We ran WC on thortveitite-type In2Ge2O7 in C2/m (remark: doubtful: it includes the strain energy of another functional's geometry) and found that its formation energy from the elements is -1.67 eV/atom.
When lithium zirconium oxide (Li2ZrO3) in #65 is calculated with RPA@r²SCAN, the formation energy from the elements is -2.96 eV/atom. As measured, Li2ZrO3 (C2/c) has a formation enthalpy of -1777 kJ/mol (298.15 K, isoperibol solution calorimetry).
We ran PBEsol+D3(BJ) on Mg4S2SeTe in #38 and found that its formation energy from the elements is -1.23 eV/atom.
We ran MACE-MPA-0 (machine-learned potential) on TaZn3 in #187 and found that its formation energy from the elements is 0.08 eV/atom.
We ran LDA on ZrSnTe in #129 (remark: doubtful: it includes the strain energy of another functional's geometry) and found that its formation energy from the elements is -0.79 eV/atom.
We ran r²SCAN+rVV10 on TiTeH2 in #166 and found that its formation energy from the elements is -0.48 eV/atom.
We ran r2SCAN on CdZn4Se3Te2 in #160 and found that its formation energy from the elements is -0.67 eV/atom.
When VWO5 in #38 is calculated with PBEsol, the formation energy from the elements is -2.21 eV/atom.
We ran LDA on Cd4SeTe3 in #115 and found that its formation energy from the elements is -0.40 eV/atom.
When CsCl-type iron monosilicide is calculated with LDA, the formation energy from the elements is -0.69 eV/atom. In experiments on FeSi (P213), the formation enthalpy is -19 kcal/mol (298 K).
We ran PBEsol on BaAg2GaGe in #107 and found that its formation energy from the elements is -0.36 eV/atom.
When GaBP2 in #160 is calculated with PBEsol+D3 (remark: doubtful: it includes the strain energy of another functional's geometry), the formation energy from the elements is -0.19 eV/atom.
We ran PBEsol on SrCaMg4Al2Sn2 in #38 and found that its formation energy from the elements is -0.31 eV/atom.
We ran MACE-MPA-0 (machine-learned potential) on Ta3N2S in #194 and found that its formation energy from the elements is -1.01 eV/atom.
When HfNbZn6 in #123 is calculated with r2SCAN, the formation energy from the elements is -0.20 eV/atom.
We ran r²SCAN+rVV10 on MgZn2O3 in Immm and found that its formation energy from the elements is -2.07 eV/atom.
We ran PBEsol on MnIn in #191 and found that its formation energy from the elements is 0.26 eV/atom.
We ran SevenNet-0 (machine-learned potential) on PrFeSi in #129 and found that its formation energy from the elements is -0.61 eV/atom.
When BaSrCaAs2 in #36 is calculated with optB88-vdW (remark: doubtful: it includes the strain energy of another functional's geometry), the formation energy from the elements is -1.25 eV/atom.
We ran LDA on Ta2RhPd in #123 and found that its formation energy from the elements is -0.42 eV/atom.
When Cd4BeTe5 in Imm2 is calculated with PBEsol, the formation energy from the elements is -0.35 eV/atom.
We ran vdW-DF2 on FeRuRhGe in #216 and found that its formation energy from the elements is -0.06 eV/atom.
We ran PET-MAD-S 1.6 (machine-learned potential) on Ag4Au2TaNbSe8 in #115 and found that its formation energy from the elements is -0.46 eV/atom.
When silver aluminum diselenide (AgAlSe2) in #115 is calculated with SG4, the formation energy from the elements is -0.49 eV/atom.
We ran SevenNet-0 (machine-learned potential) on lead metastannate (PbSnO3) in #63 and found that its formation energy from the elements is -1.44 eV/atom.
When CsIn4I5 in #87 is calculated with LAK (remark: doubtful: it includes the strain energy of another functional's geometry), the formation energy from the elements is -1.01 eV/atom.
We ran PBEsol on La2Mn2O3Te2 in #71 and found that its formation energy from the elements is -1.99 eV/atom.
We ran r2SCAN on MgZnSi in #189 and found that its formation energy from the elements is 0.05 eV/atom.
When BaNb2O6 in C2/m is calculated with MACE-MPA-0+D3(BJ) (machine-learned potential), the formation energy from the elements is -2.92 eV/atom.
When YPtAg in #63 is calculated with HSE06, the formation energy from the elements is -0.92 eV/atom.
We ran LAK on AlB4P5 in #160 (remark: doubtful: it includes the strain energy of another functional's geometry) and found that its formation energy from the elements is -0.35 eV/atom.
We ran PBEsol on SrPbTi2O6 in #25 and found that its formation energy from the elements is -2.82 eV/atom.